Crystal; Symmetry; System; Method; Remark; Result; observed
graphite (C); P63/mmc; sheet, 3 layers; rev-vdW-DF2; -; WF 4.46 eV; C (bilayer graphene on H-terminated SiC, P63/mmc): work function 4.92 eV (few layers, 2 layers, frequency-modulated Kelvin probe force microscopy)
CoCdSb4; P21/c; -; WC; -; cell volume per atom 23.4 A^3/atom; -
MoSeTe; P63mc; -; DFT (LDA); -; cell volume per atom 21.4 A^3/atom; -
Zn2PI; R3m; (11-20) surface, 6.0 Å film; DFT-PBEsol; -; CBM depth below vacuum 3.63 eV; -
CVW; Pmn21, no. 31; -; PET-OMAD-S (machine-learned potential); -; lowest optical phonon frequency at Γ (imaginary shown as negative) 122.6 1/cm; -
Ca2N2W; C2/m, no. 12; -; DFT-PBE; -; near-Fermi-level density of states (DOS, window half-width ≈ 0.2 eV) 0.412 states/eV per atom; -
antifluorite Li2S(110); Fm-3m, no. 225; 4.0 Å film; WC; doubtful: it includes the strain energy of another functional's geometry; surface energy γ 0.58 J m⁻²; -
C54-Si2Ti; -; niobium-for-titanium substitution, 25% Nb; DFT-PBE; -; near-Fermi-level density of states (DOS, window half-width ≈ 0.4 eV) 0.292 states/eV per atom; -